PBE0 run on Zr7Mo(P2O7)8 (space group P-1) finished: theoretical bandgap = 2.9 eV
G0W0 with spin-orbit coupling run on Ba₂Ag₂Te₃ (space group R3̄m, no. 166) finished: theoretical bandgap = 2.1 eV
DFT (r2SCAN) run on Yb2Ti2O7 (space group Fd-3m) finished: theoretical bandgap = 0.7 eV
DFT (r2SCAN) run on CaAlB3O7 (space group Cmme) finished: theoretical bandgap = 5.9 eV
hybrid DFT (HSE06) run on BaCdGeTe4 (space group Ama2) finished: theoretical bandgap = 1.3 eV
hybrid DFT (HSE06) run on Tl₂CdTe₂ (space group P2₁/c, no. 14) finished: theoretical bandgap = 1.4 eV
DD-r2SCANH with spin-orbit coupling run on BaSi(PO₄)₂ (space group C2/m, no. 12) finished: theoretical bandgap = 9.6 eV
HSEsol run on Sr₁₆V₇MoO₃₂ (space group C2/m, no. 12) finished: theoretical bandgap = 1.1 eV
DFT (r2SCAN) run on LuY₁₅Ge₁₆O₅₆ (space group R3̄m, no. 166) finished: theoretical bandgap = 4.1 eV
hybrid DFT (HSE06) run on ordered Mg₀.₅Zn₀.₅O (space group P3m1, no. 156) finished: theoretical bandgap = 3.5 eV; vs measured: Mg0.5Zn0.5O (alloy, P63mc): band gap 4.5 eV (film)
DFT (r2SCAN) run on Cs₃AuGe₄ (space group Pmmn, no. 59) finished: theoretical bandgap = 1.1 eV
hybrid DFT (HSE06) run on KClF₄ (space group I4/mcm, no. 140) finished: theoretical bandgap = 5.5 eV